Computed values

HfN2Zr (space group C2/m, No. 12) by r²SCAN → D(E) averaged from about 0.4 eV below to about 0.4 eV above EF 0.302 states/eV per atom
Bi2SeTe2, freestanding sheet, two layers, turned 180°, Te over Te by r²SCAN+D3(BJ) (remark: doubtful) → E_vac − E_VBM 5.97 eV
HfNb2S8Zr (space group P2/m, No. 10) by DFT-LDA (remark: doubtful: it includes the strain energy of another functional's geometry) → E_form -1.42 eV per atom
MoWO6 (space group R-3m), 2 + 2 superlattice by GGA-PBE → D_calc 5.568 g/cc, average nearest-neighbour interatomic distance 1.912 Å, unit-cell parameter a 5.413 Å, c-axis length 26.50 Å, average distance d_avg from W to the 6 nearest atoms 1.917 Å, average distance d_avg from Mo to the 6 nearest atoms 1.910 Å
CrF2MnN2 (space group Cmm2, No. 35), 2 + 2 superlattice by GGA-PBEsol → calculated VBM–CBM gap 0.00 eV
SSeW, freestanding sheet, two layers, parallel, Se over W by PBE+D3(BJ) (remark: doubtful) → E_vac − E_CBM 4.73 eV
tausonite (O3SrTi) by rigid-ion Morse (force field) → mean atomic volume 12.1 Å^3/atom [measured: volume 11.85 Å³/atom (diffraction)]
GeSeSnTe (space group Cm, No. 8), 2 + 2 superlattice by GGA-PBE → D_calc 5.815 g/cc, average nearest-neighbour interatomic distance 2.809 Å, unit-cell parameter a 7.712 Å, unit-cell edge length b 4.249 Å, c-axis length 14.15 Å, ∠(a, c) of the conventional cell 101.4 degrees
CuFe2Ni6PtY2 (space group P-6m2, No. 187), 1 + 1 superlattice by r²SCAN (remark: doubtful: it includes the strain energy of another functional's geometry) → E_form -0.29 eV per atom
CaAl2PbSi (space group P3m1) by r²SCAN (remark: doubtful: it includes the strain energy of another functional's geometry) → E_form -0.23 eV per atom
PdRh (space group R-3m), 2 + 2 superlattice by GGA-PBEsol → mean atomic volume 14.0 Å^3/atom
GePbSiSn (space group P-4m2, No. 115), 4 + 4 superlattice by SCAN (remark: doubtful: the k-mesh, or the interpolation on it, may be too coarse) → D(E) averaged from about 0.4 eV below to about 0.4 eV above EF 0.081 states/eV per atom
BrIIn2 (space group Amm2, No. 38), 1 + 1 superlattice by GGA-PBEsol → mean atomic volume 32.6 Å^3/atom
MoN (space group P6_3/mmc, No. 194) by GGA-PBE → unit-cell parameter a 2.859 Å, c-axis length 11.40 Å, D_calc 9.049 g/cc, average nearest-neighbour interatomic distance 2.165 Å, average distance d_avg from Mo to the 6 nearest atoms 2.181 Å [measured: MoN (hexagonal): density 9.2 g/cm³ (298 K)]
Ni2PtRuSi4 (space group Pm, No. 6) by MACE-MPA-0 (machine-learned potential) → Hill-averaged shear modulus GH 73.60 GPa, Hill-averaged Young's modulus 193.9 GPa, maximum zone-centre vibrational frequency of the computational cell 418.4 1/cm, polycrystalline Poisson's ratio ν (Hill average) 0.318, vL (polycrystal) 5.827 km/s, vt (polycrystal) 3.012 km/s
ZnAl2S4, sheet, two layers, turned 180°, S over Al by PBE+D3(BJ) → unit-cell parameter a 3.631 Å, average nearest-neighbour interatomic distance 2.281 Å, z_max − z_min of the atomic positions 20.79 Å, spacing d between monolayer centers in the bilayer 11.79 Å
BiS4SbSn, freestanding sheet by r²SCAN (remark: doubtful) → E_vac − E_CBM 5.07 eV
Bi2Te3, sheet, two layers, parallel, Te over Bi by HSE06@PBE → calculated VBM–CBM gap 1.01 eV
CdTe2Zn (space group P3m1, No. 156) by PET-OMAD-S (machine-learned potential) → mean atomic volume 31.1 Å^3/atom
GaInN2 (space group Cm, No. 8) by PBE0@PBE → calculated VBM–CBM gap 1.89 eV [measured: In0.5Ga0.5N (alloy, wurtzite, P63mc): band gap 1.75 eV (film, 295 K, optical absorption)]
S2W, freestanding sheet, two layers, turned 180°, S over S by DFT-LDA → calculated Eg (direct) 1.921 eV
BiSbSeTe2, freestanding sheet, two layers, parallel, Te over Se by PBE+D3(BJ) (remark: doubtful) → E_vac − E_VBM 4.88 eV
RbCaYTe3 (space group Cmcm) by r²SCANh → calculated VBM–CBM gap 2.30 eV
AlAs2GaIn2Sb2 (space group Pm, No. 6), 1 + 1 superlattice by GGA-PBEsol → E_form -0.17 eV per atom